Computed values

RbAu3Se2 in P-3m1 by PBEsol+D3(BJ) (remark: doubtful: it relaxed to a cell whose proportions differ from the given one's by over 8%) => calculated band-gap energy 0.81 eV
FePt5 in Cmmm by PET-OMat-S (machine-learned potential) => lowest optical phonon frequency at Γ (imaginary shown as negative) 89.35 cm⁻¹
Sn2Ge5C in R3m by HSE06 => E_f 0.48 eV per atom
Na2ZrCl6 in R-3 by HSE06+BSE => lowest direct exciton binding energy 1.929 eV, lowest bright exciton energy 3.384 eV, refractive index at 589 nm including excitonic effects 1.932
Zr2TaNbGe2 in P-4m2 by rev-vdW-DF2 => E_f -0.62 eV per atom
In6AlP7 in R3m by PBEsol => transverse elastic wave velocity in the polycrystal 2.738 km s⁻¹, Debye temperature derived from elastic moduli 312.5 K
In3Ga3Se2STe3 in P1 by rVV10 => K0 23 GPa
Mg2Pd in P-3m1 by HSE06 => calculated band-gap energy 0.00 eV
CdHg2SnTe4 in I-4, on the lattice of CdHg2ZnTe4 by MACE-MPA-0 (machine-learned potential) => lowest optical phonon frequency at Γ (imaginary shown as negative) -40.40 cm⁻¹
fluorite-type PtAl2 in Fm-3m by PBEsol => cell volume per atom 17.1 Å3/atom; vs observed: volume 17.20 Å³/atom (diffraction)
V2Ru2CoPt3 in Fmmm by HSE06 => DOS within ~0.4 eV of EF 0.513 states/eV per atom, highest Γ-point phonon frequency of the simulation cell 268.7 cm⁻¹
half-Heusler ScAuSn in F-43m by TASK => calculated band-gap energy 0.36 eV
Pd7Ag in Fm-3m by r2SCAN-L => E_f -0.02 eV per atom
Ba4SbAs3O14 in C2/m by PBEsol => electron band mass 0.31 m_0
Ti4GaC2As in P-6m2 by r²SCAN => phonon-induced electrical resistivity parallel to the basal plane at 300 K 29.17 μΩ cm, c-axis resistivity due to electron-phonon scattering at 300 K 49.58 μΩ cm, electron-phonon coupling constant λ 0.472, electron MFP at 300 K 4.706 nm
Al5N2P3 in R3m by r²SCAN => E_f -0.74 eV per atom